Simulation summary

| crystal | symmetry | system | theory | remark | result |
|---|---|---|---|---|---|
| Mg2Ir2Al | I4/mmm | - | DFT (r2SCAN) | - | formation energy -0.67 eV/atom |
| NiBe3Al2 | R-3m | face: (0 0 1) | r²SCAN, with faces that PET-OMat relaxed and DFT didn't | - | formation energy of a 5 nm particle, from slabs that a learned potential alone relaxed -0.172 eV per atom |
| PbOF(111) slab | P-4m2 | - | DFT (r2SCAN) | perhaps lowered by a distortion | surface energy 0.24 J/m2 |
| KLuSnO4 | Pnma | - | r²SCAN+rVV10 | - | magnetic moment 0.00 μB/atom |
| ordered MgNiGe0.5Si0.5 | P4/nmm | - | DFT (r2SCAN) | - | formation energy -0.36 eV/atom |
| ScWO4F | C2/c | - | DFT (r2SCAN) | - | magnetic moment 0.00 μB/atom |
| BaScCu4(0001) slab | P6/mmm | another cut | DFT (r2SCAN) | - | surface energy 0.93 J/m2 |
| −2%-strained surface with H3C–Si(O)(O)–Si–OH dimers | - | - | VASP (PBE, initial state) | - | O 1s shift 0.25 eV; Si 2p shift of the left atom 1.21 eV |
| BaLaAl4 | P6/mmm | interstitial H | DFT (r2SCAN) | - | binding energy of one added H atom 0.63 eV; volume that one added H atom takes up -2.6 Å³; change of the cell's net moment with one H atom added 0.00 μB |
| Ni2Be(110) slab | I4/mmm | no spin | DFT (PBE) | - | work function 4.99 eV |
| Rb2HfTeO6 | Fm-3m | - | DFT (r2SCAN) | - | magnetic moment 0.00 μB/atom |
| YOsSi | P-62m | - | DFT (r2SCAN) | - | magnetic moment 0.00 μB/atom |
| PaCF | R-3m | - | hybrid DFT (HSE06) | - | theoretical least direct gap 1.41 eV |
| MoS3 | P21/m | - | r²SCAN+rVV10 | - | largest atomic moment 1.11 μB; magnetisation 0.00 T; lead of parallel spins over the best other order -104 meV per magnetic atom |
| CsCu4Au6 | P4/mmm | - | DFT (PBE) | - | density 11.87 g/cm³; cohesive energy 3.07 eV/atom; states at Fermi level 0.28 per eV per atom |
| langbeinite-type Cs2Mg2W3O12 | - | ion: Mn2+ | a hybrid's calculation of manganese's light (HSE06 ΔSCF on r²SCAN+U's structure, scaled to measurement) | - | energy of Mn²⁺'s emission 1.82 eV |